Computed values

| crystal | space group | theory | remark | V/N [Å^3/atom] | measured |
|---|---|---|---|---|---|
| TaMoTiC₃ | C2/m | r²SCAN | - | 10.5 | - |
| Pd₂Hf | I4/mmm | LDA | - | 16.0 | - |
| NiScMg | P-62m | r2SCAN+rVV10 | - | 17.4 | - |
| Zr3B4 | Immm | r²SCAN | - | 12.1 | - |
| YMoN3 | Ama2 | HSE06 | - | 14.5 | - |
| Au₃SnNb₈C₄ | Imm2 | PBEsol | - | 14.8 | - |
| ZnPb3Si2 | Pn-3m | WC | - | 26.1 | - |
| LaAg2Al2 | Fmmm | HSE06 | - | 21.7 | - |
| CuMgS₂ | P3m1 | PBEsol | - | 19.7 | - |
| η-Sn₄Au | Ccce | r²SCAN | - | 25.5 | Sn4Au (Aea2): volume 24.84 Å³/atom (diffraction) |
| Sr2Ni3 | Cmce | SevenNet-l3i5 (machine-learned potential) | - | 20.7 | - |
| Mn2FePtNi4 | P-1 | r²SCAN | doubtful: it relaxed to a cell whose proportions differ from the given one's by over 8% | 12.3 | - |
| AlFeLa₂O₆ | I4/m | r²SCAN | not the ground state | 11.5 | - |
| IrCo₃Mo₄ | Pmm2 | SevenNet-0 (machine-learned potential) | - | 13.5 | - |
| HgCu₂Rh₃Mg₁₅ | C2/m | PET-OMAD-S (machine-learned potential) | - | 19.1 | - |
| Ga₂ZnS₂Se₂ | P1 | r²SCAN | - | 22.6 | - |